1. MnReB8 [P2/m, No. 10], with the lattice vectors of MnFeB8: HSEsol calculated band gap 0.00 eV
2. InGa6N7 [R3m, No. 160]: r2SCAN mean electron effective mass 0.15 m_e
3. Sn2SSe [Pmc21, No. 26]: LDA volume 24.0 Å³/atom
4. C19Cr2Fe3O19Sb2 [P-1, No. 2], -1% [010] uniaxial strain: r2SCAN+rVV10 volume 15.1 Å³/atom; vs experiment: unstrained C19Cr2Fe3O19Sb2 (P-1): volume = 16.67 Å³/atom (293 K, diffraction)
5. RuCo3Ni [R3m]: PET-OMat-S (machine-learned potential) bulk modulus 198 GPa
6. manganous sulfide (MnS) [I-4m2, No. 119]: PET-OMat-S (machine-learned potential) (remark: doubtful) shear modulus (Hill average) 16.96 GPa, Young's modulus (Hill average) 46.21 GPa, Poisson's ratio (Hill average) 0.362, longitudinal speed of sound in a polycrystal 4.960 km/s, transverse speed of sound in a polycrystal 2.304 km/s, elastic Debye temperature 273.2 K; vs experiment: MnS (Fm-3m): Debye temperature = 318 K (diffraction, neutral-atom scattering factors, X-ray Debye-Waller factors)
7. magnesium gallium oxide (MgGa2O4) [Pnma, No. 62], [100], [010] shear strain component = +3.38%: r2SCAN calculated band gap 3.78 eV
8. hexagonal zinc monosulfide, (11-20) plane strained biaxially by +3%: HSE06 calculated band gap 2.97 eV; vs experiment: unstrained ZnS (2H, P63mc): band gap = 3.91 eV (2 K, gap at Gamma)
9. bismuth iridate pyrochlore, uniaxial [111] strain of +1.6%, laterally clamped: r2SCAN density of states within about 0.4 eV of the Fermi level 0.342 states/eV per atom, energy relative to the unstrained cell 2.899 meV/atom, uniaxial stress, positive in tension 5.014 GPa
10. Ag2CdSiSTe3 [P1, No. 1], 50% unlike-species pairs, P1 ordering: PET-MAD-S 1.6 (machine-learned potential) bulk modulus 43 GPa
11. NaUO4 [R-3m]: WC calculated band gap 0.00 eV
12. HfZr2SSe5 [P3m1, No. 156]: rev-vdW-DF2 (remark: doubtful: the gap is so narrow that the bands may be inverted) mean electron effective mass 0.46 m_e